First-principles data

With r2SCAN, we obtain for MgPtAu4 [Cmmm] a volume per atom of 17 Å^3/atom.

With r2SCAN, we obtain for YMnNi [Pnma] a ρ_calc of 6.16 g cm⁻³, a cohesive energy (E_coh) of 4.27 eV atom⁻¹ and a total DOS at the Fermi energy of 0.74 per eV per atom.

Calculations on anti-Ruddlesden-Popper Na4OI2 with r²SCAN+rVV10 yield a volume per atom of 24 Å^3/atom. Experimentally, it has a volume of 24.67 Å³/atom (diffraction).

With r2SCAN, we obtain for BiCd4O(BO3)3 [Cm] a magnetic moment of 0.0 μB per atom.

Calculations on BaZnSb2 [I4/mmm] with r²SCAN+rVV10 yield a heat of formation of -0.7 eV atom⁻¹.

With r2SCAN, we obtain for TiVCN [P4/mmm] a volume per atom of 9 Å^3/atom.

With r²SCAN+rVV10, we obtain for K4MnO3I2 [P21/m] a ρ_calc of 2.92 g cm⁻³, a ΔE vs. competing phases of 23 meV per atom and a cohesive energy (E_coh) of 3.71 eV atom⁻¹.

With r²SCAN+rVV10, we obtain for TaI3Br2 [P63/mmc] (remark: without LO-TO splitting) a highest Γ-point phonon frequency of 239 cm^-1.

Calculations on NaTi2VO6 [P21/m] with a learned potential, on a structure that the potential relaxed and DFT didn't yield a volume after relaxation with a machine-learning interatomic potential instead of DFT of 12.70 Å^3/atom, a MLIP formation energy (MLIP-relaxed structure, no DFT relaxation) of -2.903 eV atom⁻¹ and a MLIP energy above competing phases (MLIP-relaxed structure, no DFT relaxation) of 23 meV per atom.

Calculations on Li5Sr8In3 [Pm-3m] with r2SCAN yield a volume per atom of 35 Å^3/atom.

With HSE06, we obtain for MgReH9 [P-6] a theoretical band gap of 5.9 eV.

With r2SCAN, we obtain for α-YPS a ρ_calc of 4.37 g cm⁻³, a ΔE vs. competing phases of 7 meV per atom and a cohesive energy (E_coh) of 6.90 eV atom⁻¹. Experiment gives it a density of 4.18 g/cm³ (α, theoretical (X-ray) density).

Calculations on calcium carbonate [P3221] with r2SCAN yield a volume per atom of 12 Å^3/atom. As measured, CaCO3 (R-3c) has a volume of 12.20 Å³/atom (diffraction).

Calculations on Na2PtPb4 [P4/mmm] with r2SCAN yield a volume per atom of 27 Å^3/atom.

With r²SCAN+U, we obtain for TiV2TcO8 [C2/m] a ρ_calc of 5.05 g cm⁻³.

With r2SCAN, we obtain for CaIrP [P213] a volume per atom of 20 Å^3/atom.

With r²SCAN+D4, we obtain for BiGeTe3 [P21/c] a volume per atom of 33 Å^3/atom.

With r2SCAN, we obtain for LuRh2B [P6222] a ρ_calc of 10.86 g cm⁻³, a ΔE vs. competing phases of 82 meV per atom, a cohesive energy (E_coh) of 6.10 eV atom⁻¹ and a total DOS at the Fermi energy of 0.51 per eV per atom.

Calculations on Li2AgF6 [P42/mnm] (double counting: following, kelvin: 600) with PBEsol+DMFT at 600 K yield a share of the density of states projected onto magnetic ions at the poorer gap edge in dynamical mean-field theory (0 if there is no gap or a wide band sets it) of 0.0 %.

Calculations on PbSnS2 [Pmn21] with optB86b-vdW yield a heat of formation of -0.5 eV atom⁻¹.

With r²SCAN+rVV10, we obtain for Li2EuBe2Ge2 [R-3m] a site magnetic moment (max.) of 6.76 μ_B, a magnetization of 0.00 T, an abs(P(EF)) of 0.0 % and an energy gain of the FM state over the most stable alternative spin configuration of -8 meV per magnetic atom.

Calculations on Zr2IBr3 [Pm] with r²SCAN+rVV10 yield a magnetic moment of 0.0 μB per atom.

With r²SCAN+U, we obtain for Li3NiCoMnO6 [C2] a site magnetic moment (max.) of 2.66 μ_B, a magnetization of 0.00 T and an energy gain of the FM state over the most stable alternative spin configuration of -7 meV per magnetic atom.

With r2SCAN, we obtain for Ni5O8 [R-3m] a theoretical band gap of 0.0 eV.

With HSE06, we obtain for LaLuY2O6 [R3] a heat of formation of -3.6 eV atom⁻¹.

Calculations on Sr2Mn2PdSb4 [P4mm] with PBE yield a heat of formation of -0.5 eV atom⁻¹.

With r2SCAN, we obtain for ScNiAl [P-62m] a volume per atom of 16 Å^3/atom.

With r²SCAN+U, we obtain for Cs2MnF5 [P4/mmm] a ρ_calc of 3.97 g cm⁻³ and a ΔE vs. competing phases of -36 meV per atom.

Calculations on RbAuBr3 [I4/mmm] with r2SCAN yield a ρ_calc of 5.14 g cm⁻³, a ΔE vs. competing phases of -4 meV per atom and a cohesive energy (E_coh) of 2.62 eV atom⁻¹.

With r²SCAN+U, we obtain for NiFeReO6 [P-421m] a transport spin polarization for the optimal current direction of 0.0 %, a maximal altermagnetic spin-splitting energy of 0.00 eV, a mean altermagnetic spin-splitting energy ⟨ΔE⟩ of 0.000 eV and a stabilization energy of the best altermagnetic state over the best non-altermagnetic state of -0.6 meV per magnetic atom.

With r²SCAN+rVV10, we obtain for CsLiF2 [P4/nmm] a heat of formation of -3.0 eV atom⁻¹.

Calculations on MgZnTi2O6 [R3] (compare: mixture) with PBEsol yield a PBEsol equilibrium volume of 10.21 Å^3/atom and a PBEsol formation energy of -2.750 eV atom⁻¹.